Q: What does DFT-PBEsol give for the Al-Ga compound AlGa (Cmcm) (remark: doubtful)?
A: The density of states N(E) averaged over approximately EF ± 0.2 eV is 0.527 states/eV per atom and the mean carrier speed at the Fermi energy is 10.52 10⁵ m/s.

Task: estimate the DFT-r2SCAN result for C3H6CrN2O6 (P21/m) (remark: doubtful: it includes the strain energy of another functional's geometry).
Answer: formation enthalpy -0.48 eV atom⁻¹

Q: What does MACE-MPA-0 (machine-learned potential) give for the Li-Yb-Pb compound LiYbPb (P-6m2)?
A: The formation enthalpy is -0.48 eV atom⁻¹.

Q: What does SevenNet-0 (machine-learned potential) give for Zr2Sc4FeAs2 (zirconium scandium iron arsenide) (Amm2) (remark: doubtful: it relaxed to a cell whose proportions differ from the given one's by over 8%)?
A: The Hill-averaged shear modulus GH is 24.68 GPa, the Young's modulus (Voigt–Reuss–Hill average) is 68.18 GPa, the isotropic Poisson ratio (VRH) is 0.381, the longitudinal wave speed cL in a polycrystal is 4.878 km/s, the vt (polycrystal) is 2.138 km/s and the Debye temperature from elastic wave velocities is 267.4 K.

Task: estimate the DFT-r2SCAN result for ferberite (FeWO4) (P2/c) (+2.25% biaxial strain in the (001) plane).
Answer: density of states N(E) averaged over approximately EF ± 0.4 eV 0.383 states/eV per atom, spin polarization near the Fermi level -99.45 %, maximum site-projected spin moment 3.697 μ_B, total energy per atom referenced to zero strain 8.412 meV atom⁻¹ and average in-plane normal stress (+ tensile, − compressive) 5.706 GPa
Experimentally, unstrained FeWO4 (P2/c) has an ordered moment of 4.75 μB (for Fe, 30 K, neutron powder diffraction).

Q: What does HSE06+BSE give for alpha-cristobalite GeO2 (P41212) (+2% uniaxial strain along [100], other dimensions held)?
A: The ground-state direct-exciton binding energy is 1.022 eV and the n(589 nm) with excitonic effects is 1.735.
Experimentally, unstrained GeO2 (quartz, P3121) has a refractive index of 1.735.

Task: estimate the DFT-PBEsol result for Zr3PO (R-3).
Answer: formation enthalpy -1.60 eV atom⁻¹

Task: estimate the DFT (LDA) result for Zn4SiGeO8 (C2/m).
Answer: theoretical Eg 1.71 eV

Q: What does r2SCAN+D3(BJ) give for TiSnSSe3 (Cm) (+2% biaxial strain parallel to (100))?
A: The mean atomic volume is 24.1 A^3/atom.

Task: estimate the HSE06+D3(BJ) result for C6H9N3S2 (P2_1) (biaxially strained by +2.4% in the (001) plane, cell otherwise fixed).
Answer: theoretical Eg 2.98 eV

Q: What does DFT-r2SCAN give for the Mo-Al compound Mo6Al7 (R-3m) (under uniaxial strain of -1% in the [0001] direction)?
A: The average strain perpendicular to the loading direction is 0.217 %.

Task: estimate the DFT-HSE06 result for YScGe2O7 (C2).
Answer: theoretical Eg 5.92 eV

Task: estimate the DFT-PBEsol result for PbCd2S3 (P3m1) (on the lattice of PbCd2Se3).
Answer: theoretical smallest valence-to-conduction band gap at the same k-point 1.016 eV

Task: estimate the vdW-DF2 result for Al2SSeTe (Cm).
Answer: mh* (harmonic average over directions) 0.837 m₀, Hill-averaged shear modulus GH 17.64 GPa, Young's modulus (Voigt–Reuss–Hill average) 43.73 GPa, isotropic Poisson ratio (VRH) 0.239 and longitudinal wave speed cL in a polycrystal 3.902 km/s

Task: estimate the BEEF-vdW result for TiCo (Pm-3m) (+2% biaxial strain in the (110) plane, other dimensions held).
Answer: density of states N(E) averaged over approximately EF ± 0.2 eV 0.909 states/eV per atom, mean carrier speed at the Fermi energy 3.351 10⁵ m/s, spin polarization near the Fermi level 55.63 %, maximum site-projected spin moment 1.053 μ_B, total energy per atom referenced to zero strain 10.17 meV atom⁻¹ and average in-plane normal stress (+ tensile, − compressive) 6.615 GPa

Task: estimate the DFT-r2SCAN result for the Ca-Ag-Pb-Sn compound Ca2Ag2PbSn3 (Cm) (P = 0.5 GPa).
Answer: bulk modulus 50 GPa

Task: estimate the DFT-PBEsol result for InGaP2 (indium gallium phosphide) (P3m1) (-3% biaxial strain parallel to (0001)).
Answer: total energy per atom referenced to zero strain 21.79 meV atom⁻¹ and average in-plane normal stress (+ tensile, − compressive) -5.268 GPa

Q: What does DFT-HSE06 give for Sc5AlTe4 (I4/m) (at 0.5 GPa)?
A: The density of states N(E) averaged over approximately EF ± 0.2 eV is 0.357 states/eV per atom.

Task: estimate the rVV10 result for C7H6ClNO2 (P-1) (P = 1.5 GPa) (remark: doubtful).
Answer: electron effective mass m* 4.30 m₀

Task: estimate the DFT (LDA) result for TiW2Al6 (C222).
Answer: density of states N(E) averaged over approximately EF ± 0.2 eV 0.797 states/eV per atom

Q: What does DD-r2SCANH give for LaAsO4 (I4_1/amd) (at the lattice parameters of LaVO4)?
A: The theoretical smallest valence-to-conduction band gap at the same k-point is 7.508 eV.

Q: What does PET-OMat-S (machine-learned potential) give for HfTi2Pd4Sb4 (hafnium titanium palladium antimonide) (Ama2)?
A: The bulk modulus is 101 GPa.

Q: What does r2SCAN+D3(BJ) give for C3H3N7S3 (P-1) (remark: doubtful)?
A: The b is 9.341 Å.

Q: What does r2SCAN+D3(BJ) give for Pt5S3Se6Te (P3m1) (+0.75% biaxial strain parallel to (0001))?
A: The mean atomic volume is 20.4 A^3/atom.

Q: What does DFT-HSE06 give for GaBr2 (gallium bromide) (C2/m) (P = 6 GPa)?
A: The theoretical smallest valence-to-conduction band gap at the same k-point is 3.533 eV, the mh* (harmonic average over directions) is 0.632 m₀ and the median energy of optical transitions is 7.793 eV.

Q: What does DFT-PBEsol give for stannite Ag2ZnSiSe4 (biaxially strained by -1.5% in the (001) plane, cell otherwise fixed)?
A: The theoretical smallest valence-to-conduction band gap at the same k-point is 0.436 eV.

Task: estimate the HSE12 result for Ce2Ir3PdSi4 (cerium iridium palladium silicide) (P-4m2) (P = 10 GPa).
Answer: theoretical Eg 0.00 eV

Task: estimate the DFT-r2SCAN result for WPt4Ir3 (I4/mmm).
Answer: volumetric mass density 21.47 g/cm^3, mean nearest-neighbour distance 2.729 Å, lattice constant a 3.898 Å, unit-cell parameter c 15.69 Å and avg. NN distance at the Ir site (12 neighbors) 2.772 Å

Task: estimate the DFT-r2SCAN result for In3GaAl2P6 (indium gallium aluminum phosphide) (C222) (remark: doubtful).
Answer: electron effective mass m* 0.19 m₀

Task: estimate the DFT-HSE06 result for Li2TlAsS4 (I-42m) (biaxially strained by +1.5% in the (100) plane, cell otherwise fixed).
Answer: threshold energy for strong absorption (10 per micrometer) 3.764 eV, R at 589 nm 16.68 %, refractive index n (λ = 589 nm) 2.381, extinction coefficient at 589 nm 0.000, refractive index n (λ = 193 nm) 2.300 and extinction coefficient at 193 nm 1.230

Q: What does MACE-MPA-0 (machine-learned potential) give for the Ti-Ir-Ni-Al compound Ti4IrNiAl6 (Imm2)?
A: The mean atomic volume is 15.1 A^3/atom.

Task: estimate the DFT-r2SCAN result for O3-NaNiO2 (R-3m).
Answer: total magnetic moment per atom 0.25 μB per atom